Simulation summary

Ni<sub>3</sub>Bi<sub>4</sub> (001) (space group C2/m, monoclinic), t<sub>film</sub> = 11.1 Å | DFT (LDA) (remark: doubtful: it includes the strain energy of another functional's geometry) | surface energy σ 0.75 J m-2
Ga<sub>3</sub>PAs<sub>2</sub> (11-20) (space group P3m1, trigonal), t<sub>film</sub> = 7.9 Å | DFT (PBEsol) | average nearest-neighbor distance 2.384 Å | distance between the top and bottom atomic planes of the slab 6.567 Å | shortest interatomic distance 2.321 Å
TiO2(B) (space group C2/m), (100) surface, 17.5 Å film | DFT (PBEsol) (remark: doubtful: a label or description may not fit the structure that was computed) | E<sub>vac</sub> − E<sub>CBM</sub> 4.39 eV; vs measured: TiO2 (phase not stated): electron affinity 4.1 eV (from conduction band minimum versus vacuum)
hcp Co (space group P63/mmc) | MACE-MPA-0 (machine-learned potential) | average volume per atom 10.9 Å^3/atom; vs measured: volume 11.08 Å³/atom (diffraction)